Simulation summary

YAlO$_{3}$ [Imma, no. 74]; PBEsol+D3(BJ)-ATM; compression modulus: 207 GPa; vs observed: YAlO3 (Pnma): bulk modulus 200.4 GPa
In$_{2}$NAs [P-4m2, no. 115]; DFT (PBE); compression modulus: 73 GPa
AgCd$_{2}$CCl [Imma, no. 74], chemically ordered, Ima2; PET-OMAD-S (machine-learned potential); compression modulus: 83 GPa
Ga2AlSbAs2 [I-4m2]; DFT (PBE); compression modulus: 56 GPa
Mg$_{4}$SnSiO$_{8}$ [F-43m, no. 216]; DFT (PBEsol); compression modulus: 160 GPa
W [Im-3m]; r2SCAN+rVV10; compression modulus: 335 GPa; vs observed: bulk modulus 323 GPa (bcc)
NiGeSTe [R3m, no. 160]; PET-OMat-S (machine-learned potential); compression modulus: 68 GPa
Ga2PAs [Cm], on the lattice of In2PAs; DFT (PBE); compression modulus: 17 GPa
hcp Tc [P63/mmc]; DFT (PBE); compression modulus: 302 GPa; vs observed: bulk modulus 278 GPa (hcp, polycrystal, 298 K)
Ba3HfTi2O9 [Amm2]; SevenNet-l3i5+D3(BJ) (machine-learned potential); compression modulus: 128 GPa
Mg$_{5}$HgSe$_{2}$Te$_{4}$ [P3m1, no. 156]; PET-MAD-S 1.6 (machine-learned potential); compression modulus: 39 GPa
TiTa$_{2}$WCo$_{8}$ [P3m1, no. 156]; MACE-MPA-0 (machine-learned potential); compression modulus: 212 GPa
GaB$_{12}$C$_{2}$ [R-3m, no. 166]; PET-OMAD-S (machine-learned potential); compression modulus: 196 GPa
ScAlO3 [R3]; SevenNet-0 (machine-learned potential); compression modulus: 166 GPa; vs observed: ScAlO3 (orthorhombic perovskite, Pnma): bulk modulus 218 GPa (298 K)
diamond-cubic Ge [Fd-3m, no. 227]; DFT (PBE); compression modulus: 60 GPa; vs observed: bulk modulus 75 GPa (diamond, 300 K)
Sn$_{3}$Si$_{4}$Ge$_{7}$ [R3m, no. 160], R3m site ordering, fraction of unlike pairs = 29%; GFN1-xTB (tight binding); compression modulus: 66 GPa
fcc Pt; DFT (PBE); compression modulus: 249 GPa; vs observed: bulk modulus 278.3 GPa (298 K, isothermal)
Al4PN3 [P-43m]; PBE+D3(BJ); compression modulus: 152 GPa
ZrGeO$_{4}$ [I-4m2, no. 119]; MACE-MPA-0+D3(BJ) (machine-learned potential); compression modulus: 171 GPa; vs observed: ZrGeO4 (I41/a): bulk modulus 238 GPa (high-pressure angle-dispersive powder X-ray diffraction)
MgSbSe3 [R-3]; PET-OMAD-S+D3(BJ) (machine-learned potential); compression modulus: 37 GPa
Cs2NaBiF6 [Fm-3m, No. 225]; optB88-vdW; compression modulus: 43 GPa
CoAg$_{2}$Cu$_{2}$ [R3m, no. 160]; EAM (force field); compression modulus: 127 GPa
wurtzite InSb [P63mc]; DFT (PBEsol); compression modulus: 43 GPa; vs observed: InSb (zincblende, F-43m): bulk modulus 47 GPa
Cd$_{2}$HgS$_{3}$ [Imm2, no. 44]; SevenNet-0 (machine-learned potential); compression modulus: 49 GPa
Cd$_{6}$SeTe$_{5}$ [P-3m1, no. 164]; PET-MAD-S 1.6 (machine-learned potential); compression modulus: 51 GPa
ordered Ta$_{0.2}$Nb$_{0.8}$N [Cm, no. 8]; PET-MAD-S 1.6 (machine-learned potential); compression modulus: 265 GPa
ordered Ta$_{0.5}$Nb$_{0.5}$O$_{2}$ [Pmmm, no. 47]; MACE-MPA-0 (machine-learned potential); compression modulus: 230 GPa
BaCd$_{3}$Te$_{4}$ [Pm-3m, no. 221]; DFT (PBE); compression modulus: 35 GPa
CaLaAl$_{2}$O$_{6}$ [Fm-3m, no. 225]; MACE-MPA-0 (machine-learned potential); compression modulus: 179 GPa
InAs [Pa-3]; DFT (LDA); compression modulus: 61 GPa; vs observed: InAs (F-43m): bulk modulus 57.94 GPa
CdHgSSe [P3m1, no. 156]; DFT (PBEsol); compression modulus: 56 GPa
Hf$_{4}$VCr$_{2}$N$_{7}$ [C2/m, no. 12]; MACE-MPA-0 (machine-learned potential); compression modulus: 221 GPa